Calculated properties

| Crystal | Symmetry | Functional | Volume [Å³ per atom] | expt. |
|---|---|---|---|---|
| L12 ZrRh3 | Pm-3m | r2SCAN+D4 | 15.0 | volume 15.06 Å³/atom (diffraction) |
| Cs2CuCl4 | Pnma | r2SCAN0 | 33.1 | volume 32.85 Å³/atom (diffraction) |
| cubic Y$_2$O$_3$ | Ia-3 | vdW-DF2 | 15.8 | volume 14.89 Å³/atom (diffraction) |
| B2 ZrRu | Pm-3m | revPBE+D3 | 16.7 | volume 17.16 Å³/atom (diffraction) |
| I2 Mn1 | P-3m1 | PBE0 | 38.2 | - |
| Au2 Y1 | I4/mmm | RPBE | 21.9 | - |
| YbAs | Fm-3m | RPBE | 25.5 | volume 23.12 Å³/atom (diffraction) |
| As1 K3 Se11 Ta2 | Cc | BEEF-vdW | 30.3 | volume 27.78 Å³/atom (diffraction) |
| hexagonal CrH | P63/mmc | rVV10 | 6.8 | - |
| Laves phase RbBi$_2$ | - | PBE+D3 | 36.2 | - |
| tetragonal Cr$_5$Si$_3$ | - | optB88-vdW | 11.8 | volume 12.18 Å³/atom (diffraction) |
| wolframite-type MnMoO$_4$ | - | r2SCANh | 11.3 | MnMoO4 (C2/m): volume 14.23 Å³/atom (diffraction) |